beta-gallium(II) sulfide [#194] / r2SCAN+rVV10 / lattice parameter a: 3.579 Å / cell length c: 15.565 Å [experiment: a = 3.587 Å (GaS type)]
LiGaO2 (lithium gallate) [#33] / vdW-DF3-opt2 / lattice parameter a: 5.420 Å / cell length b: 6.371 Å / cell length c: 5.041 Å [experiment: a = 5.406, c = 5.013 Å (on the paper's own axes)]
CrB-type NiPr / r2SCANh / lattice parameter a: 3.770 Å / cell length b: 10.745 Å / cell length c: 4.379 Å [experiment: a = 3.831, b = 10.543, c = 4.369 Å (diffraction, on the paper's own axes)]
Ni31Si12 [#150] / rVV10 / lattice parameter a: 6.701 Å / cell length c: 12.350 Å [experiment: a = 6.671, c = 12.288 Å (hexagonal, X-ray diffraction)]